CsScS2 (R3m)
functional: HSE06
calculated largest spacing between adjacent energy levels near the Fermi level: 2.760 eV
calculated energy of the lowest unoccupied state relative to the highest occupied state: 2.760 eV

Ga₅InP₄As₂ (Cm)
functional: HSE06
calculated largest spacing between adjacent energy levels near the Fermi level: 1.703 eV
calculated energy of the lowest unoccupied state relative to the highest occupied state: 1.703 eV

scheelite-type YVO4 (I41/a), Ag substituting for Y, 1 in 4
functional: DD-RSH-CAM
remark: doubtful
calculated largest spacing between adjacent energy levels near the Fermi level: 2.797 eV
measured: undoped YVO4 (I41/amd): optical gap = 4.0 eV (approximate absorption edge)

MnP4 (Cc), As substituting for P (site 8 of 8), 1 in 32
functional: SCAN0
calculated largest spacing between adjacent energy levels near the Fermi level: 2.715 eV
calculated energy of the lowest unoccupied state relative to the highest occupied state: 2.715 eV
measured: undoped MnP4 (monoclinic 8-layer (8L), C2/c): band gap = 0.28 eV (single crystal, thermal gap, twice the resistivity activation energy, resistivity vs temperature)

Li3N (P6/mmm), C substituting for N, 1 in 8
functional: PBEsol
calculated largest spacing between adjacent energy levels near the Fermi level: 0.505 eV
calculated energy of the lowest unoccupied state relative to the highest occupied state: 0.000 eV
measured: undoped Li3N (P6/mmm): band gap = 2.2 eV (300 K)

Al₅In₂P₄Sb₃ (Cm), tin substitutional on indium (next to 4 P), 25% Sn
functional: r2SCAN
calculated largest spacing between adjacent energy levels near the Fermi level: 0.208 eV
calculated energy of the lowest unoccupied state relative to the highest occupied state: 0.000 eV

TaTe₄ (C2/c), iridium substitutional on tantalum, 1 in 6
functional: B3PW91
calculated largest spacing between adjacent energy levels near the Fermi level: 0.490 eV
calculated energy of the lowest unoccupied state relative to the highest occupied state: 0.490 eV
measured: undoped TaTe4 (P4/mcc): band gap = 0 eV (metallic, no gap)

Zn17CdSe18 (Cm)
functional: HSEsol
calculated largest spacing between adjacent energy levels near the Fermi level: 2.127 eV
calculated energy of the lowest unoccupied state relative to the highest occupied state: 2.127 eV